Computed values

DD-RSH-CAM run on Al2Ga3P2Sb3 [R3m] finished: calculated band gap = 0.71 eV
LDA run on Si4Ge3Sn [Pm] finished: formation energy = 0.07 eV per atom
PET-OMAD-S (machine-learned potential) run on titanium nitride Ti3N4 [C2/m] (remark: without LO-TO splitting) finished: highest zone-center phonon = 767 cm⁻¹
PBEsol run on Li-V-Co-Al compound LiVCoAl [F-43m], (001)-plane biaxial strain: +1.2% finished: energy relative to the unstrained cell = 2.882 meV/atom, mean in-plane stress, positive in tension = 3.268 GPa
MACE-MPA-0 (machine-learned potential) run on gallium scandium aluminum nitride GaScAl2N4 [Cm] finished: volume = 9.6 Å³ per atom
PBEsol run on Bi2PS [R-3m] finished: lowest optical phonon at the zone centre (negative if imaginary) = 64.22 cm⁻¹
PET-OMAD-S (machine-learned potential) run on CdIn2PbAs4 [I-42m] finished: formation energy = -0.05 eV per atom
r2SCAN run on BaMnGe [P4/nmm], at 2 GPa (remark: doubtful: it relaxed to a cell whose proportions differ from the given one's by over 8%) finished: volume = 29.2 Å³ per atom; vs experiment: BaMnGe (P4/nmm) at ambient pressure: volume = 26.73 Å³/atom (diffraction)